{"compound": "hexagonal copper chromium oxide (CuCrO₂)", "space_group": "P6₃/mmc", "system": "temperature: 300", "method": "r2SCAN+U", "remark": "without scattering by spins", "phonon thermal conductivity κ_ph in the direction where it is highest, from the Boltzmann equation with r2SCAN+U at 300 K [W/m·K]": 78.24, "average κ_L at 300 K without isotope scattering (r2SCAN+U, phonon BTE) [W/m·K]": 69.54, "lattice thermal conductivity along the a axis at 300 K from the Boltzmann transport equation with r2SCAN+U [W/m·K]": 62.06, "r2SCAN+U phonon thermal conductivity in the b direction at 300 K from the Boltzmann transport equation [W/m·K]": 62.06, "κ_ph ∥ c (300 K, BTE, r2SCAN with Hubbard U) [W/m·K]": 78.24, "measured": "CuCrO2 (R-3m): thermal conductivity = 5.5 W/(m K) (polycrystal, 300 K)"}
{"compound": "Mg3VO4", "space_group": "Pm-3m", "system": "temperature: 300", "method": "r2SCAN+U", "remark": "without scattering by spins", "phonon thermal conductivity κ_ph in the direction where it is highest, from the Boltzmann equation with r2SCAN+U at 300 K [W/m·K]": 44.63, "average κ_L at 300 K without isotope scattering (r2SCAN+U, phonon BTE) [W/m·K]": 46.92, "lattice thermal conductivity along the a axis at 300 K from the Boltzmann transport equation with r2SCAN+U [W/m·K]": 44.63, "r2SCAN+U phonon thermal conductivity in the b direction at 300 K from the Boltzmann transport equation [W/m·K]": 44.63, "κ_ph ∥ c (300 K, BTE, r2SCAN with Hubbard U) [W/m·K]": 44.63}
{"compound": "monoclinic nickel oxide (Ni₂O₃)", "space_group": "C2/m", "system": "temperature: 300", "method": "r2SCAN+U", "remark": "without scattering by spins", "phonon thermal conductivity κ_ph in the direction where it is highest, from the Boltzmann equation with r2SCAN+U at 300 K [W/m·K]": 43.64, "average κ_L at 300 K without isotope scattering (r2SCAN+U, phonon BTE) [W/m·K]": 25.82, "lattice thermal conductivity along the a axis at 300 K from the Boltzmann transport equation with r2SCAN+U [W/m·K]": 15.51, "r2SCAN+U phonon thermal conductivity in the b direction at 300 K from the Boltzmann transport equation [W/m·K]": 43.64, "κ_ph ∥ c (300 K, BTE, r2SCAN with Hubbard U) [W/m·K]": 11.62}
{"compound": "rhombohedral hafnium vanadium oxide (HfVO₃)", "space_group": "R3c", "system": "temperature: 300", "method": "r2SCAN+U", "remark": "without scattering by spins", "phonon thermal conductivity κ_ph in the direction where it is highest, from the Boltzmann equation with r2SCAN+U at 300 K [W/m·K]": 21.82, "average κ_L at 300 K without isotope scattering (r2SCAN+U, phonon BTE) [W/m·K]": 19.14, "lattice thermal conductivity along the a axis at 300 K from the Boltzmann transport equation with r2SCAN+U [W/m·K]": 17.67, "r2SCAN+U phonon thermal conductivity in the b direction at 300 K from the Boltzmann transport equation [W/m·K]": 17.67, "κ_ph ∥ c (300 K, BTE, r2SCAN with Hubbard U) [W/m·K]": 21.82}
{"compound": "monoclinic NbMoO₂F₆", "space_group": "C2", "system": "temperature: 300", "method": "r2SCAN+U+rVV10", "remark": "without scattering by spins", "phonon thermal conductivity κ_ph in the direction where it is highest, from the Boltzmann equation with r2SCAN+U at 300 K [W/m·K]": 6.63, "average κ_L at 300 K without isotope scattering (r2SCAN+U, phonon BTE) [W/m·K]": 4.41, "lattice thermal conductivity along the a axis at 300 K from the Boltzmann transport equation with r2SCAN+U [W/m·K]": 2.76, "r2SCAN+U phonon thermal conductivity in the b direction at 300 K from the Boltzmann transport equation [W/m·K]": 4.76, "κ_ph ∥ c (300 K, BTE, r2SCAN with Hubbard U) [W/m·K]": 6.63}
{"compound": "CsTi2V3O12", "space_group": "R-3c", "system": "temperature: 300", "method": "r2SCAN+U", "phonon thermal conductivity κ_ph in the direction where it is highest, from the Boltzmann equation with r2SCAN+U at 300 K [W/m·K]": 1.81, "average κ_L at 300 K without isotope scattering (r2SCAN+U, phonon BTE) [W/m·K]": 1.59, "relative weight of four-phonon processes in the scattering of heat-conducting phonons at 300 K (r2SCAN+U Boltzmann transport) [%]": 22.6, "MFP above which phonons contribute half of κ_L at 300 K from the Boltzmann transport equation with r²SCAN+U [nm]": 1.8, "lattice thermal conductivity along the a axis at 300 K from the Boltzmann transport equation with r2SCAN+U [W/m·K]": 1.48, "r2SCAN+U phonon thermal conductivity in the b direction at 300 K from the Boltzmann transport equation [W/m·K]": 1.48}
{"compound": "orthorhombic strontium copper platinum oxide (SrCuPt₂O₆)", "space_group": "Cmmm", "system": "temperature: 300", "method": "r2SCAN+U", "remark": "without scattering by spins", "phonon thermal conductivity κ_ph in the direction where it is highest, from the Boltzmann equation with r2SCAN+U at 300 K [W/m·K]": 50.93, "average κ_L at 300 K without isotope scattering (r2SCAN+U, phonon BTE) [W/m·K]": 35.06, "lattice thermal conductivity along the a axis at 300 K from the Boltzmann transport equation with r2SCAN+U [W/m·K]": 29.36, "r2SCAN+U phonon thermal conductivity in the b direction at 300 K from the Boltzmann transport equation [W/m·K]": 23.10, "κ_ph ∥ c (300 K, BTE, r2SCAN with Hubbard U) [W/m·K]": 50.93}
{"compound": "monoclinic cobalt manganese oxide (Co₃Mn₇O₁₁)", "space_group": "P2₁", "system": "temperature: 300", "method": "r2SCAN+U", "remark": "without scattering by spins", "phonon thermal conductivity κ_ph in the direction where it is highest, from the Boltzmann equation with r2SCAN+U at 300 K [W/m·K]": 2.87, "average κ_L at 300 K without isotope scattering (r2SCAN+U, phonon BTE) [W/m·K]": 2.20, "lattice thermal conductivity along the a axis at 300 K from the Boltzmann transport equation with r2SCAN+U [W/m·K]": 1.82, "r2SCAN+U phonon thermal conductivity in the b direction at 300 K from the Boltzmann transport equation [W/m·K]": 2.87, "κ_ph ∥ c (300 K, BTE, r2SCAN with Hubbard U) [W/m·K]": 1.87}
{"compound": "monoclinic sodium copper oxide (NaCuO₂)", "space_group": "C2/m", "system": "temperature: 300", "method": "r2SCAN+U", "phonon thermal conductivity κ_ph in the direction where it is highest, from the Boltzmann equation with r2SCAN+U at 300 K [W/m·K]": 41.12, "average κ_L at 300 K without isotope scattering (r2SCAN+U, phonon BTE) [W/m·K]": 19.14, "relative weight of four-phonon processes in the scattering of heat-conducting phonons at 300 K (r2SCAN+U Boltzmann transport) [%]": 13.7, "MFP above which phonons contribute half of κ_L at 300 K from the Boltzmann transport equation with r²SCAN+U [nm]": 25.7, "lattice thermal conductivity along the a axis at 300 K from the Boltzmann transport equation with r2SCAN+U [W/m·K]": 6.06, "r2SCAN+U phonon thermal conductivity in the b direction at 300 K from the Boltzmann transport equation [W/m·K]": 41.12}
{"compound": "NiGa2O4", "space_group": "Imma", "system": "temperature: 300", "method": "r2SCAN+U", "remark": "without scattering by spins", "phonon thermal conductivity κ_ph in the direction where it is highest, from the Boltzmann equation with r2SCAN+U at 300 K [W/m·K]": 36.68, "average κ_L at 300 K without isotope scattering (r2SCAN+U, phonon BTE) [W/m·K]": 37.09, "lattice thermal conductivity along the a axis at 300 K from the Boltzmann transport equation with r2SCAN+U [W/m·K]": 36.64, "r2SCAN+U phonon thermal conductivity in the b direction at 300 K from the Boltzmann transport equation [W/m·K]": 36.68, "κ_ph ∥ c (300 K, BTE, r2SCAN with Hubbard U) [W/m·K]": 36.16, "measured": "NiGa2O4 (alloy, Fd-3m): thermal conductivity = 9 W/(m K) (film, 50 nm, 295 K, time-domain thermoreflectance)"}
{"compound": "hexagonal PbCoGeO₄", "space_group": "P6₃", "system": "temperature: 300", "method": "r2SCAN+U", "remark": "without scattering by spins", "phonon thermal conductivity κ_ph in the direction where it is highest, from the Boltzmann equation with r2SCAN+U at 300 K [W/m·K]": 0.95, "average κ_L at 300 K without isotope scattering (r2SCAN+U, phonon BTE) [W/m·K]": 0.91, "lattice thermal conductivity along the a axis at 300 K from the Boltzmann transport equation with r2SCAN+U [W/m·K]": 0.95, "r2SCAN+U phonon thermal conductivity in the b direction at 300 K from the Boltzmann transport equation [W/m·K]": 0.95, "κ_ph ∥ c (300 K, BTE, r2SCAN with Hubbard U) [W/m·K]": 0.83}
{"compound": "monoclinic NaTi₂BrCl₈", "space_group": "C2/c", "method": "r2SCAN+U+rVV10", "phonon thermal conductivity κ_ph in the direction where it is highest, from the Boltzmann equation with r2SCAN+U at 300 K [W/m·K]": 0.81}